DFT results

With DFT (r2SCAN), we obtain for InAl5P6 (R3) (on the lattice of InGa5P6) a lowest optical phonon at the zone centre (negative if imaginary) of 88.48 cm⁻¹.

Calculations on Zr₃N₂ (R-3m, rhombohedral) (+2.4% uniaxial strain along [1-100]) with hybrid DFT (HSE06) yield a density of states within about 0.2 eV of the Fermi level of 0.296 states/eV per atom, an energy relative to the unstrained cell of 8.840 meV/atom and a uniaxial stress, positive in tension of 8.065 GPa.

With r2SCAN-L, we obtain for LaCo₂Ga₂B (P4/mmm, tetragonal) a density of states within about 0.2 eV of the Fermi level of 0.448 states/eV per atom, a spin polarisation near the Fermi level of 42.14 % and a largest spin moment on one atom of 0.758 μB.

With HISS, we obtain for Zr₂As₂O (C2/m, monoclinic) a theoretical band gap of 0.0 eV.

With DFT (PBEsol), we obtain for MoIr₂ (Cmcm, orthorhombic) a density of states within about 0.2 eV of the Fermi level of 0.649 states/eV per atom.

With DFT (PBEsol), we obtain for cadmium germanium phosphide (CdGeP₂) (I-42d, tetragonal) (on the lattice of CdGeAs2) (remark: doubtful: the gap is so narrow that the bands may be crossed or inverted) a theoretical band gap of 0.1 eV. In the lab, unstrained CdGeP2 (chalcopyrite, I-42d) shows a band gap of 1.72 eV.

With Stillinger-Weber (force field), we obtain for Zn₃S₂Te (I-4m2, tetragonal) a shear modulus (Hill average) of 29.04 GPa, a Young's modulus (Hill average) of 78.65 GPa, an elastic constant C11 of 167.5 GPa, an elastic constant C12 of 62.33 GPa, an elastic constant C13 of 68.30 GPa and an elastic constant C33 of 100.4 GPa.

With DFT (LDA), we obtain for HfNbCN (P4/mmm) (remark: without LO-TO splitting) a highest zone-center phonon of 608 cm⁻¹.

Calculations on ZnRh₂In (Fm-3m, cubic) with DFT (LDA) yield a lowest optical phonon at the zone centre (negative if imaginary) of 175.2 cm⁻¹.

With DFT (PBEsol), we obtain for InS (Pnnm) (-1.6% biaxial strain in the (001) plane) (remark: doubtful: it relaxed to a cell whose proportions differ from the given one's by over 8%) a volume of 22 Å³ per atom. When unstrained InS (Pnnm) is measured, the volume is 23.29 Å³/atom (diffraction).

With DFT (r2SCAN), we obtain for SrZnPt2Sn (I-4m2) a resistivity from phonons at 300 K (in the basal plane) of 13.70 μΩ cm, a resistivity from phonons at 300 K (along c) of 20.87 μΩ cm, an electron-phonon coupling constant λ of 0.453 and an electrons' mean free path at 300 K of 8.510 nm.

Calculations on LaMo₂Sn₂C (P4/mmm, tetragonal) with hybrid DFT (HSE06) yield a volume of 19 Å³ per atom.

Calculations on In₂AlN₂As (P3m1, trigonal) with PET-OMat-S (machine-learned potential) (remark: without LO-TO splitting) yield a highest zone-center phonon of 693 cm⁻¹.

With DFT (PBEsol), we obtain for SnPbO₃ (R3, rhombohedral) a formation energy of -1.3 eV per atom.

With DFT (r2SCAN), we obtain for MgLi₄P₂ (P4₂/mnm, tetragonal) a formation energy of -0.7 eV per atom.

With DFT (PBEsol), we obtain for Ni₂Sn (P4/nmm, tetragonal) a resistivity times mean free path, ρλ (in the basal plane) of 12.21 10⁻¹⁶ Ω m², a resistivity times mean free path, ρλ (along c) of 11.12 10⁻¹⁶ Ω m², a Poisson's ratio (Hill average) of 0.349, a longitudinal speed of sound in a polycrystal of 4.893 km/s, a transverse speed of sound in a polycrystal of 2.353 km/s and an elastic Debye temperature of 327.1 K.